{"formula": "A-type Pr2O3", "xc": "r2SCAN0", "cell volume per atom [A^3/atom]": 15.8, "measured": "Pr2O3 (P321): volume 15.40 Å³/atom (diffraction)"}
{"formula": "calcite-type ZnCO3", "xc": "RPBE", "cell volume per atom [A^3/atom]": 10.2, "measured": "volume 9.39 Å³/atom (diffraction)"}
{"formula": "rock-salt LaP", "sg": "Fm-3m", "xc": "r2SCAN+D4", "cell volume per atom [A^3/atom]": 27.7, "measured": "volume 27.18 Å³/atom (diffraction)"}
{"formula": "Si", "xc": "B3LYP", "cell volume per atom [A^3/atom]": 20.6, "measured": "volume 20.02 Å³/atom (298 K, diffraction)"}
{"formula": "KInSe2", "sg": "#15", "xc": "LAK", "cell volume per atom [A^3/atom]": 32.7, "measured": "volume 31.17 Å³/atom (diffraction)"}
{"formula": "K2Ca(CO3)2", "sg": "R-3m", "xc": "vdW-DF-cx", "cell volume per atom [A^3/atom]": 13.7, "measured": "volume 13.76 Å³/atom (diffraction)"}
{"formula": "Fe2(SeO3)3", "sg": "#176", "xc": "rVV10", "cell volume per atom [A^3/atom]": 14.4, "measured": "volume 14.04 Å³/atom (293 K, diffraction)"}
{"formula": "AlB2-type YB2", "sg": "#191", "xc": "SCAN", "cell volume per atom [A^3/atom]": 12.0, "measured": "volume 11.98 Å³/atom (diffraction)"}
{"formula": "Pb7Bi4Se13", "sg": "C2/m", "xc": "PBEsol", "cell volume per atom [A^3/atom]": 28.6, "measured": "volume 28.43 Å³/atom (100 K, diffraction)"}
{"formula": "rock-salt UO", "xc": "PBEsol", "cell volume per atom [A^3/atom]": 13.7, "measured": "volume 14.89 Å³/atom (diffraction)"}
{"formula": "Cs2Hg3I8", "sg": "Cm", "xc": "r2SCAN+D4", "cell volume per atom [A^3/atom]": 46.3, "measured": "volume 45.23 Å³/atom (294 K, diffraction)"}
{"formula": "K2EuSiSe5", "sg": "#14", "xc": "LDA", "cell volume per atom [A^3/atom]": 26.1, "measured": "volume 28.44 Å³/atom (171 K, diffraction)"}
{"formula": "C15 ZrFe2", "xc": "HSEsol", "cell volume per atom [A^3/atom]": 15.2, "measured": "volume 14.83 Å³/atom (diffraction)"}
{"formula": "HfAu", "sg": "P4/nmm", "xc": "revTPSS", "cell volume per atom [A^3/atom]": 18.8}
{"formula": "TmAu2", "sg": "I4/mmm", "xc": "B3LYP", "cell volume per atom [A^3/atom]": 21.2, "measured": "volume 19.69 Å³/atom (diffraction)"}
{"formula": "nickelphosphide (Ni3P)", "xc": "PBE", "cell volume per atom [A^3/atom]": 11.0, "measured": "volume 10.98 Å³/atom (diffraction)"}
{"formula": "CsCl-type HfRu", "xc": "RPBE", "cell volume per atom [A^3/atom]": 17.5, "measured": "volume 16.77 Å³/atom (diffraction)"}
{"formula": "monoclinic Ga2S3", "sg": "Cc", "xc": "revPBE", "cell volume per atom [A^3/atom]": 23.9, "measured": "volume 21.34 Å³/atom (294 K, diffraction)"}
{"formula": "Co3Sn2S2", "sg": "R-3m", "xc": "r2SCAN+rVV10", "cell volume per atom [A^3/atom]": 15.2, "measured": "volume 15.54 Å³/atom (diffraction)"}
{"formula": "KF", "sg": "#225", "xc": "r2SCAN", "cell volume per atom [A^3/atom]": 18.8, "measured": "volume 19.11 Å³/atom (diffraction)"}
{"formula": "vaesite (NiS2)", "xc": "PET-OMATPES (a learned potential that was trained on r2SCAN), at its own relaxed structure and not DFT's", "cell volume per atom [A^3/atom]": 15.4, "measured": "volume 15.33 Å³/atom (diffraction)"}
{"formula": "CaMg2Bi2", "sg": "#164", "xc": "OFR2", "cell volume per atom [A^3/atom]": 29.3, "measured": "volume 29.76 Å³/atom (diffraction)"}
{"formula": "SbF3", "sg": "Ama2", "xc": "r2SCAN+D4", "cell volume per atom [A^3/atom]": 15.9, "measured": "volume 16.76 Å³/atom (diffraction)"}
{"formula": "chalcopyrite AgFeSe2", "xc": "r2SCANh", "cell volume per atom [A^3/atom]": 24.2}
{"formula": "pyrite-type PtAs2", "xc": "vdW-DF-cx", "cell volume per atom [A^3/atom]": 17.9, "measured": "volume 17.71 Å³/atom (diffraction)"}
{"formula": "NaB15", "sg": "#74", "xc": "r2SCAN-L", "cell volume per atom [A^3/atom]": 7.9, "measured": "volume 7.92 Å³/atom (diffraction)"}
{"formula": "natalyite (NaVSi2O6)", "xc": "BEEF-vdW", "cell volume per atom [A^3/atom]": 11.1, "measured": "volume 10.67 Å³/atom (diffraction)"}
{"formula": "Cs2Hg3S4", "sg": "#72", "xc": "r2SCAN", "cell volume per atom [A^3/atom]": 30.1, "measured": "volume 29.19 Å³/atom (293 K, diffraction)"}
{"formula": "argyrodite-type Ag7AsS6", "xc": "PBEsol", "cell volume per atom [A^3/atom]": 19.8, "measured": "volume 20.52 Å³/atom (diffraction)"}
{"formula": "InF3", "sg": "R-3c", "xc": "PET-OMATPES (a learned potential that was trained on r2SCAN), at its own relaxed structure and not DFT's", "cell volume per atom [A^3/atom]": 14.5, "measured": "volume 15.19 Å³/atom (diffraction)"}
{"formula": "AgAsSe2", "sg": "R-3m", "xc": "r2SCAN+D4", "cell volume per atom [A^3/atom]": 21.1, "measured": "volume 22.54 Å³/atom (diffraction)"}
{"formula": "LaV2Al20", "sg": "#227", "xc": "LDA", "cell volume per atom [A^3/atom]": 16.1, "measured": "volume 16.99 Å³/atom (diffraction)"}